Calculated properties

PET-OMat-S+D3(BJ) (machine-learned potential) predicts that In4S3Te3 (space group Cm) has a bulk modulus of 28 GPa.
PET-OMat-S+D3(BJ) (machine-learned potential) predicts that Ga₈Te₂SeS₅ (space group P3m1) has a V/N of 23.8 Å^3/atom.
optB86b-vdW gives the (1 1 0) surface plane of WGeSi (space group I4mm) (d_slab = 9.3 Å) (remark: doubtful: it includes the strain energy of another functional's geometry) a surface energy of 2.26 J m-2.
SevenNet-l3i5 (machine-learned potential) predicts that a neutral F vacancy in CaF2 (space group Fm-3m) (48-atom cell, F-rich) has an E_form of 6.55 eV.
DFT (r2SCAN) gives a neutral O interstitial in Ti2C (space group Fd-3m) (24-atom cell) a DOS within ~0.4 eV of EF of 0.477 states/eV per atom.
MEAM (force field) predicts that CuCo (space group C2/m) (remark: without LO-TO splitting) has a highest-frequency Γ mode without LO–TO splitting of 238 cm⁻¹.
DFT (r2SCAN) gives neutral Se on the Pd site in PdSe (palladium(II) selenide) (space group P-3m1) (supercell of 36 atoms) a DOS within ~0.4 eV of EF of 0.531 states/eV per atom.
DFT (PBEsol) gives AlGaTaSc (space group Pmm2) a bulk modulus of 119 GPa.
HSE06@PBE predicts that a neutral O vacancy (site 4 of 4) in GeSi3O8 (space group C2) (24-atom cell) has a theoretical largest Eg near the Fermi energy of 6.000 eV and a theoretical HOMO-LUMO gap of 6.000 eV.
DFT (PBE) predicts that HfTiO₄ (hafnium titanate) (space group I-4m2) has a V/N of 12.8 Å^3/atom.
DFT (PBEsol) predicts that the (0 1 0) surface plane of Ta₂O₅ (tantalum pentoxide) (space group Pmmn) (d_slab = 13.0 Å) (remark: doubtful: the cell's symmetry or starting geometry may have kept it from a lower structure) has a theoretical minimum direct band gap of 1.960 eV. In the lab, bulk Ta2O5 (Amm2) shows a band gap of 4.0 eV (powder, diffuse reflectance).
DFT (PBEsol) predicts that a neutral As monovacancy in a sheet of GeAsSe (supercell of 24 atoms) has a geometric thickness (center to center of the outermost atoms) of 3.715 angstrom, a mean outward relaxation of the nearest neighbours around the defect of -0.037 angstrom and a maximum atomic displacement in the host lattice of 0.829 angstrom.
PBE+U+D3(BJ) predicts that a Ga-on-Zn substitution in Zn₂Mg₃O₅ (space group C2/m) (on 1 of 6 sublattice sites) has a theoretical largest Eg near the Fermi energy of 2.345 eV and a theoretical HOMO-LUMO gap of 0.000 eV.
DFT (PBEsol) gives InGa2P2As (space group P3m1) a theoretical largest Eg near the Fermi energy of 0.646 eV and a theoretical HOMO-LUMO gap of 0.646 eV.
SevenNet-l3i5 (machine-learned potential) predicts that a neutral Rb monovacancy in cubic perovskite rubidium magnesium fluoride (space group Pm-3m) (35-site supercell, all Δμ = 0 relative to the elemental phases) has an E_form of 5.20 eV.
WC predicts that the (11-20) surface plane of CuAg (space group R-3m) (d_slab = 5.5 Å) (remark: doubtful: it includes the strain energy of another functional's geometry) has a surface energy of 1.52 J m-2.